DFT results

According to LDA, Al2AgLiSe4 (space group I-42m) has a calculated band gap of 1.35 eV.
According to GGA-PBEsol, CuY2O2 (space group I4/mmm) (remark: without LO-TO splitting) has a top optical phonon of 536 cm⁻¹.
According to r²SCAN, Ca4GeAs (space group P4/mmm) has a resistivity at 300 K of 61.9 μΩ cm.
According to SevenNet-l3i5 (machine-learned potential), Ni2LaMgP2 (space group P-3m1) has an elastic constant C44 of 54.45 GPa, a Poisson's ratio (Hill average) of 0.333, a longitudinal speed of sound in a polycrystal of 5.724 km/s, a transverse speed of sound in a polycrystal of 2.862 km/s and an elastic Debye temperature of 378.7 K.
At the LDA level, AgAl2Te3I (space group Cm) (remark: doubtful: it includes the strain energy of another functional's geometry) shows an energy of formation of -0.42 eV per atom.
At the HSE level, ZnMg3Ge4As8 (space group P1) shows a calculated band gap of 1.26 eV.
According to GGA-PBEsol, AlGaBP3 (space group Imm2) has a mean electron mass of 0.34 electron masses.
According to GGA-PBEsol, Li2SiSe3 (space group Imm2) (remark: without LO-TO splitting) has a top optical phonon of 474 cm⁻¹.
According to rev-vdW-DF2, CdRu3SiGe (space group I4/mmm) (fixed Ru3ZnSiGe cell) has a density of states within about 0.4 eV of the Fermi level of 0.540 states/eV per atom.
At the r²SCAN+D3(BJ)-ATM level, Ta2SrBaN2O4 (space group I4mm) shows a hole mass (harmonic mean over directions) of 0.515 m_e and a highest zone-centre vibration of the computed cell of 943.0 cm⁻¹.
At the HSE level, TaCrSrBaO6 (space group F-43m) (at a pressure of 2 GPa) (remark: not the ground state) shows a calculated band gap of 3.72 eV.
According to EAM (force field), W3Cu2Al3 (space group P3m1) has a volume of 16.9 Å³ per atom.
According to LDA, AlGa2In3P2As4 (space group P1) has an energy of formation of -0.29 eV per atom.
At the evGW@r²SCAN level, CuLi4NBrCl (space group Imm2) shows a calculated smallest direct gap of 2.742 eV.
At the HSE level, anti-CdCl2-type diyttrium carbide shows a volume of 23.1 Å³ per atom. Experiment gives it a volume of 22.71 Å³/atom (diffraction).
According to mBEEF, MgBa2S3 (space group P-3m1) has an energy of formation of -2.00 eV per atom.
According to rVV10, rhombohedral molybdenum disulfide (+1% [1-100] uniaxial strain) has an energy relative to the unstrained cell of 0.996 meV/atom and a uniaxial stress, positive in tension of 1.837 GPa.
At the HSE level, strontium hexafluoroplumbate (space group R-3m) (fixed SrGeF6 cell) shows a lowest optical phonon at the zone centre (negative if imaginary) of -134.5 cm⁻¹.
At the GGA-PBEsol level, SrGaAlTe2S2 (space group Pnc2) shows a volume of 27.5 Å³ per atom.
According to GGA-PBEsol, BaScF5 (space group P4/mmm) has a mean electron mass of 3.03 electron masses.
At the r²SCAN level, CaSrO2 (space group P4/mmm) (at a pressure of 2 GPa) shows a volume of 15.4 Å³ per atom.
At the r²SCAN level, Ga5AlN6 (space group Cmmm) (-1% biaxial strain in the (001) plane) shows a volume of 9.1 Å³ per atom.
According to GGA-PBEsol, ZrAgGa (space group P-6m2) (on the lattice of ZrAgAl) has a calculated band gap of 0.00 eV.
According to HSE, Zr3Y (space group P4/mmm) has an energy of formation of 0.12 eV per atom.